crystal; space group; method; result; measured
monoclinic KClO3; -; PBE0; "lattice parameter a 4.690 Å; b 5.669 Å; unit cell dimension c 7.252 Å; β 109.75 deg"; a = 4.657, b = 5.591, c = 7.099 Å (single crystal, single-crystal X-ray diffraction, on the paper's own axes)
trigonal Bi2Ba3TeO9; No. 165; r²SCAN+rVV10; "lattice parameter a 6.194 Å; unit cell dimension c 14.711 Å"; a = 6.183, c = 14.864 Å (diffraction)
chalcopyrite CdSiAs2; -; DFT-r2SCAN; "lattice parameter a 5.926 Å; unit cell dimension c 10.901 Å"; a = 5.884, c = 10.882 Å (chalcopyrite, 298 K)
skutterudite IrSb3; -; LAK; lattice parameter a 9.475 Å; a = 9.253 Å (skutterudite, 298 K)
tetragonal AlNdGe; No. 109; r²SCANh; "lattice parameter a 4.265 Å; unit cell dimension c 14.624 Å"; a = 4.226, c = 14.604 Å (tetragonal LaPtSi type, 20 K, neutron powder diffraction)
KB3O5; P21/c; DFT-HSE06; "lattice parameter a 9.425 Å; b 6.670 Å; unit cell dimension c 21.169 Å; β 94.04 deg"; -
MgCu2; Fd-3m; revTPSS; lattice parameter a 6.943 Å; a = 7.04 Å (Cu2Mg type (C15))
NiTa2O6; P42/mnm; RPBE; "lattice parameter a 4.828 Å; unit cell dimension c 9.168 Å"; a = 4.716, c = 9.116 Å (50 K, neutron powder diffraction)